First-principles data

[r2SCAN+D3(BJ)] CdAt2 (space group P42/nmc): directionally averaged hole effective mass (harmonic mean) = 0.498 m_0
[r2SCAN meta-GGA] Cs2MgPbSe2S2 (space group C2): volume per atom = 32.5 Å3/atom
[BEEF-vdW] Hf3ZrC2N2 (space group P4mm): volume per atom = 12.3 Å3/atom
[PET-OMat-S (machine-learned potential)] C11b Cr2Al (space group I4/mmm): volume per atom = 12.9 Å3/atom
[HSE12s] Na4H4TeSSe2 (space group Cm): calculated VBM–CBM gap = 3.55 eV
[PBEsol+D3] MgCd3Zn2Se6 (space group P3m1): conduction-band effective mass = 0.08 m_0
[rMS-RPBEl] fluorite-type LuH2 (space group Fm-3m): E_form = -0.61 eV per atom [experimental value: formation enthalpy -208 kJ/mol]
[PET-OMAD-S (machine-learned potential)] La2YAlO6 (space group R-3): elastic modulus C44 = 68.08 GPa, Poisson's ratio from the Hill-averaged bulk and shear moduli = 0.325, aggregate compressional wave velocity V_P = 5.866 km/s, S-wave velocity of the polycrystalline material = 2.984 km/s, θ_D from elastic constants = 422.0 K
[MACE-MPA-0 (machine-learned potential)] Nb4B2SnTe (space group P-6m2), +2.4% uniaxial strain along [11-20]: volume per atom = 16.6 Å3/atom
[SevenNet-l3i5 (machine-learned potential)] Sr2SiO4 (space group I4/mmm): volume per atom = 12.4 Å3/atom
[GGA-PBEsol] La2Zn2PSbO2 (space group P4mm), -1.5% uniaxial strain along [100]: volume per atom = 18.9 Å3/atom
[GGA-PBEsol] V7Cr (space group I4/mmm) (remark: without LO-TO splitting): highest optical phonon frequency at Γ = 286 cm-1
[MACE-MPA-0 (machine-learned potential)] BaZnAl3 (space group I4mm): lowest zone-center optical phonon frequency (negative if imaginary) = 87.71 cm-1
[HSE06 hybrid DFT] B19 TiAu (space group Pmma), -2% biaxial strain in the (100) plane: volume per atom = 16.5 Å3/atom [experimental value: unstrained TiAu (Pm-3m): volume 17.23 Å³/atom (diffraction)]
[GGA-PBEsol] TiRu2RhAl2 (space group Cmmm): aggregate compressional wave velocity V_P = 6.697 km/s, S-wave velocity of the polycrystalline material = 3.694 km/s, θ_D from elastic constants = 514.8 K
[PET-MAD-S 1.6+D3(BJ) (machine-learned potential)] 3R-MoS2 (space group R3m) (remark: without LO-TO splitting): highest optical phonon frequency at Γ = 437 cm-1 [experimental value: MoS2 (P63/mmc): highest zone-centre phonon 470 cm⁻¹ (300 K, infrared reflectivity)]
[r2SCAN meta-GGA] Cs2RbAsF6 (space group Fm-3m), +0.8% uniaxial strain along [110]: strain energy = 0.106 meV/atom, uniaxial normal stress (compression negative) = 0.205 GPa
[r2SCAN meta-GGA] TiNi3Li2 (space group P4/mmm), on the lattice of TiNi3Zn2: N(E) within ~0.2 eV of E_F = 0.682 states/eV per atom, ħω_p (directional average) = 4.429 eV, Drude plasma frequency for light polarized in the basal plane = 4.133 eV, Drude plasma energy ħω_p along the c axis = 4.967 eV, product of resistivity and electron mean free path, averaged over directions = 10.04 10⁻¹⁶ Ω m², ρλ perpendicular to the c-axis = 10.18 10⁻¹⁶ Ω m²
[vdW-DF-cx] ScInN2 (space group R3m) (remark: without LO-TO splitting): highest optical phonon frequency at Γ = 581 cm-1
[SG4] cubic perovskite CsYbCl3, +0.8% uniaxial strain along [110]: lowest zone-center optical phonon frequency (negative if imaginary) = 41.40 cm-1, mean electronic dielectric constant ε_∞ = 2.861, long-wavelength refractive index n_∞ averaged over polarisation directions = 1.692
[GGA-PBEsol] CaAl2Cu4 (space group I4/mmm): calculated VBM–CBM gap = 0.00 eV
[r2SCAN meta-GGA] GaAl3PNAs2 (space group Cm): ω_max(Γ) of the simulation cell = 542.5 cm-1, excess enthalpy over a mechanical mixture of Cmm2 GaAl3N2As2 and Cmm2 GaAl3P2As2 = 27.35 meV/atom
[GGA-PBEsol] Ru3NbN4 (space group Pm-3m): volume per atom = 9.9 Å3/atom
[WC] Ti3TaSn2 (space group P-3m1): volume per atom = 17.7 Å3/atom